Compound, Symmetry, Functional, Remark, Highest optical phonon frequency at Γ [1/cm], measured
monoclinic Al₂In₃N₆Sc, "C2/m, No. 12", PET-MAD-S 1.6 (machine-learned potential), without LO-TO splitting, 673, -
Cu2ClI, Pmc21, PET-OMAD-S (machine-learned potential), without LO-TO splitting, 231, -
rhombohedral Br₃Cl₃Cs₂Ti, "R3m, No. 160", r2SCAN+rVV10, without LO-TO splitting, 319, -
trigonal CNbTa, "P3m1, No. 156", PET-OMat-S (machine-learned potential), without LO-TO splitting, 630, -
TiNbGe4, F222, PET-OMAD-S (machine-learned potential), without LO-TO splitting, 295, -
rhombohedral ordered In₀.₈Ga₀.₂As, "R3m, No. 160", PBEsol, without LO-TO splitting, 246, "In0.8Ga0.2As (alloy, F-43m): highest zone-centre phonon 250 cm⁻¹ (far-infrared reflectivity)"
Na2Au2PbGe, Cm, PBE, without LO-TO splitting, 177, -
monoclinic ordered HfTa₀.₅Nb₀.₅C₂, "C2/m, No. 12", PET-OMat-S (machine-learned potential), without LO-TO splitting, 692, -
monoclinic ordered Ge₀.₅Si₀.₅P, "Cm, No. 8", PET-OMat-S+D3(BJ) (machine-learned potential), without LO-TO splitting, 489, -
monoclinic Fe₃Ni₂, "C2/m, No. 12", MACE-MPA-0 (machine-learned potential), without LO-TO splitting, 254, -
orthorhombic NbO₈Ti₂W, "Immm, No. 71", PBEsol, without LO-TO splitting, 682, -
monoclinic Hf₂S₆Zr, "C2/m, No. 12", PET-OMAD-S+D3(BJ) (machine-learned potential), without LO-TO splitting, 336, -